Compound & Space group & Theory & Enthalpy of formation [eV per atom] & experiment \\
\hline
tetragonal Li₂PtF₆ & P4₂/mnm, #136 & r2SCAN meta-GGA & -2.35 & - \\
Hg2SnSiP4 & I-4 & r2SCAN meta-GGA & -0.06 & - \\
NbFeRuAl & F-43m & r2SCAN meta-GGA & -0.46 & - \\
cubic K₂Pb₂O₃ & I2₁3, #199 & r2SCAN meta-GGA & -1.42 & - \\
rucklidgeite (PbBi₂Te₄) & - & r2SCAN+rVV10 & -0.33 & formation enthalpy -150 kJ/mol \\
Sr4Ru3O10 & Cmce & r2SCAN meta-GGA & -2.18 & - \\
C15 TiCo₂ & - & r2SCAN meta-GGA & -0.22 & - \\
rhombohedral Ni₃TeO₆ & R3, #146 & r2SCAN+U & -1.26 & formation enthalpy -1265 kJ/mol, or -1.311 eV/atom (powder, 298 K, transpiration vapour pressure) \\